Simulation summary

corundum-type V₂O₃
functional: DFT-PBEsol
modulus of elasticity in shear (isotropic): 121 GPa
E (polycrystalline average): 314 GPa
orientation-averaged Poisson's ratio: 0.294
C11: 367 GPa
C12: 163 GPa
C13: 205 GPa
expt.: shear modulus 81.2 GPa (α-Al2O3 type (trigonal), single crystal, 298 K, Hill average, ultrasonic pulse), Poisson's ratio 0.294 (α-Al2O3 type (trigonal), single crystal, 298 K, Hill average, ultrasonic pulse), C11 256 GPa (high-temperature metallic phase, 273 K), C12 71.5 GPa (high-temperature metallic phase, 298 K), C13 150 GPa (high-temperature metallic phase, 273 K)

cubic CsSnCl3 [Pm-3m]
functional: DFT-r2SCAN
unit-cell parameter a: 5.568 angstrom
expt.: a = 5.589 Å (powder XRD)

rocksalt CaTe [Fm3̄m, #225]
functional: DFT-r2SCAN
calculated electronic band gap: 2.0 eV
expt.: optical gap 4.1 eV

La3Se4 [I-43d]
functional: PBE+D3
magnetic moment: 0.0 μB per atom

defect chalcopyrite HgIn2Te4 [I-4]
functional: r²SCANh
calculated E_g (direct): 1.44 eV
expt.: band gap 0.86 eV (defect chalcopyrite (uncertain), 298 K)

sulvanite Cu₃NbSe₄
functional: HSE06+D3
unit-cell parameter a: 5.559 angstrom
expt.: a = 5.654 Å (powder)

mullite-type Bi₂Fe₄O₉
functional: r²SCAN+rVV10
site-resolved spin magnetic moment of Fe: 3.81 Bohr magnetons
site-resolved spin magnetic moment of O: 0.20 Bohr magnetons
expt.: ordered moment 3.73 μB (single crystal, for Fe, 15 K, single-crystal neutron diffraction)

Bi2WO6 [Pca21], on the r2SCAN structure
functional: r²SCAN0
calculated electronic band gap: 4.3 eV

zero-dimensional perovskite Cs4PbBr6 [R-3c]
functional: optB86b-vdW
cell volume per atom: 42 Å^3/atom
expt.: volume 42.74 Å³/atom (293 K, diffraction)

marcasite-type RuSb2 [Pnnm]
functional: MS2
unit-cell parameter a: 5.973 angstrom
b: 6.701 angstrom
length of lattice vector c: 3.173 angstrom
expt.: a = 5.951, b = 6.674, c = 3.179 Å (diffraction, on the paper's own axes)

rocksalt LiH
functional: PBE+D3
speed of sound for longitudinal waves: 11.0 km s⁻¹
shear sound velocity: 7.57 km s⁻¹
Debye temperature: 1265 K
expt.: longitudinal speed of sound 10.15 km/s (polycrystal, 298 K, 7Li isotope, Voigt average of single-crystal constants, ultrasound), transverse speed of sound 6.83 km/s (polycrystal, 298 K, 7Li isotope, Voigt average of single-crystal constants, ultrasound), Debye temperature 936 K (0 to 298 K, calorimetric, average over temperature range)

wüstite (FeO)
functional: r²SCAN+D4
formation energy per atom: -1.3 eV atom⁻¹
expt.: formation enthalpy -1.41 eV/atom